Calculated properties

rock-salt europium(II) selenide; r2SCAN+rVV10; number of electrons in occupied 5d states per Eu atom 1.4; number of electrons in occupied 4f states per Eu atom 6.9; centroid of the occupied Eu 4f PDOS (E$_F$ = 0) -0.32 eV; number of electrons in occupied 4p states per Se atom 4.6; centroid of the occupied Se 4p PDOS (E$_F$ = 0) -3.73 eV
La3Pd4Zn7 [C2/m]; DFT-r2SCAN; partial DOS of La 5d states at E$_F$ per eV and La atom 0.98; partial DOS of La 4f states at E$_F$ per eV and La atom 0.12; partial DOS of Pd 4d states at E$_F$ per eV and Pd atom 0.14; partial DOS of Zn 3d states at E$_F$ per eV and Zn atom 0.008
HfAu$_2$Zn [P6$_3$/mmc, #194]; DFT-r2SCAN; partial DOS of Hf 5d states at E$_F$ per eV and Hf atom 1.41; partial DOS of Au 5d states at E$_F$ per eV and Au atom 0.15; partial DOS of Zn 3d states at E$_F$ per eV and Zn atom 0.007
MoTe2 [C2/m]; r2SCAN+rVV10; volume per atom 26.2 Å³ per atom [observed: MoTe2 (P63/mmc): volume = 24.96 Å³/atom (diffraction)]
BaMgBiSb [I4/mmm, #139]; r2SCAN+rVV10 (remark: metallic, and in good metals electrons carry most of the heat); K/G 1.36; longitudinal sound velocity 3.44 km s⁻¹; transverse elastic wave velocity v$_t$ 2.10 km s⁻¹; average sound velocity 2.32 km s⁻¹; Θ$_D$ 215 K; minimal lattice thermal conductivity (k$_{min}$) 0.41 W/(m·K)
ZnCo$_4$O$_8$ [C2/m, #12]; r2SCAN+U; energy separation to the next valence band of the same spin 0.17 eV
Ra$_2$YbSnO$_6$ [Fm$\bar{3}$m, #225]; DFT-r2SCAN; mean Bader atomic volume of radium 25.0 Å3; mean Bader atomic volume of ytterbium 11.3 Å3; mean Bader atomic volume of tin 9.8 Å3; mean Bader atomic volume of oxygen 13.7 Å3
SrCuAuGe$_2$ [I$\bar{4}$m2, #119]; DFT-r2SCAN (remark: metallic, and in good metals electrons carry most of the heat); κ$_{el}$ at 300 K from the Wiedemann–Franz relation 42 W/(m·K); K/G 2.27; longitudinal sound velocity 3.94 km s⁻¹; transverse elastic wave velocity v$_t$ 2.08 km s⁻¹; average sound velocity 2.32 km s⁻¹; Θ$_D$ 255 K; minimal lattice thermal conductivity (k$_{min}$) 0.61 W/(m·K)
HfRh5P [P4/mmm]; DFT-r2SCAN; density of states at the Fermi energy including spin-orbit interaction 0.53 per eV per atom; atomisation energy per atom including spin-orbit effects 5.89 eV/atom
ZnV2O2F8 [P-1]; r2SCAN+rVV10; number of electrons in occupied 3d states per Zn atom 9.9; VBM-referenced center of mass of the occupied Zn 3d partial DOS -2.36 eV; number of electrons in occupied 3d states per V atom 2.8; VBM-referenced center of mass of the occupied V 3d partial DOS -2.68 eV; number of electrons in occupied 2p states per O atom 4.3; VBM-referenced center of mass of the occupied O 2p partial DOS -1.04 eV
Pt9Ga3B4 [P-62c]; DFT-r2SCAN; electric field gradient (EFG) V$_{zz}$ at gallium nuclei 7.86 ×10²¹ V/m²; (V$_{xx}$ − V$_{yy}$)/V$_{zz}$ at the Ga site 0.69; magnitude of the Ga quadrupole coupling constant 32.5 MHz; highest ν$_{NQR}$(Ga) 17.5 MHz
Li$_4$GaIrO$_6$ [C2, #5], 193Ir Mössbauer effect; DFT-r2SCAN; isomer shift (IS) at the Ir site relative to Ir metal 0.01 mm/s
Y$_2$Ni$_4$GeP$_3$ [P$\bar{4}$m2, #115]; DFT-r2SCAN; elastic tensor component C$_{11}$ 214 GPa; elastic tensor component C$_{12}$ 104 GPa; elastic tensor component C$_{13}$ 125 GPa; elastic tensor component C$_{33}$ 216 GPa; elastic tensor component C$_{44}$ 71.7 GPa; elastic tensor component C$_{66}$ 64.0 GPa
strontium thiocyanate [C2/c, #15]; r2SCAN shifted to the HSE06 gap; zero-frequency electronic refractive index 1.91; electronic contribution to the dielectric constant 3.66; refractive index at 589 nm 1.97; static electronic birefringence 0.455; birefringence at 589 nm 0.505; ν$_d$ 24
La3NbO7 [Cmcm]; DFT-r2SCAN; average net Bader charge per La atom 2.16 e; average net Bader charge per Nb atom 2.86 e; average net Bader charge per O atom -1.33 e
Ta4FeCu [P4/mcc]; DFT-r2SCAN; number of electrons in occupied 5d states per Ta atom 4.1; centroid of the occupied Ta 5d PDOS (E$_F$ = 0) -2.08 eV; number of electrons in occupied 3d states per Fe atom 6.8; centroid of the occupied Fe 3d PDOS (E$_F$ = 0) -2.45 eV; number of electrons in occupied 3d states per Cu atom 9.6; centroid of the occupied Cu 3d PDOS (E$_F$ = 0) -3.99 eV
NdNiSn [Pnma, #62]; DFT-r2SCAN; partial DOS of Nd 5d states at E$_F$ per eV and Nd atom 0.77; partial DOS of Ni 3d states at E$_F$ per eV and Ni atom 0.81; partial DOS of Sn 5s states at E$_F$ per eV and Sn atom 0.029; partial DOS of Sn 5p states at E$_F$ per eV and Sn atom 0.58
Ca$_2$YNi$_6$Zn$_9$ [P6/mmm, #191]; DFT-r2SCAN; reflection dip wavelength λ$_{dip}$ 430 nm; dip reflectivity R$_{dip}$ 49 %
NaHgNpBr$_6$ [P312, #149]; r2SCAN+U; formation energy from the elements -1.39 eV/atom
CaFeZnP [P4/nmm, #129]; DFT-r2SCAN; average net Bader charge per Ca atom 1.38 e; average net Bader charge per Fe atom 0.40 e; average net Bader charge per Zn atom -0.45 e; average net Bader charge per P atom -1.33 e
Zr$_3$TaC$_2$N$_2$ [R$\bar{3}$m, #166]; DFT-r2SCAN; bulk modulus B 271 GPa
Ba$_6$Hf$_5$S$_{16}$ [I4/mmm, #139]; r2SCAN+rVV10; mean Bader atomic volume of barium 27.4 Å3; mean Bader atomic volume of hafnium 11.7 Å3; mean Bader atomic volume of sulfur 28.8 Å3
Sc$_3$TiGa$_4$ [Pmma, #51]; DFT-r2SCAN; average net Bader charge per Sc atom 1.34 e; average net Bader charge per Ti atom 0.93 e; average net Bader charge per Ga atom -1.24 e
ScFeP [P-62m]; DFT-r2SCAN; mean Bader atomic volume of scandium 9.9 Å3; mean Bader atomic volume of iron 13.2 Å3; mean Bader atomic volume of phosphorus 19.3 Å3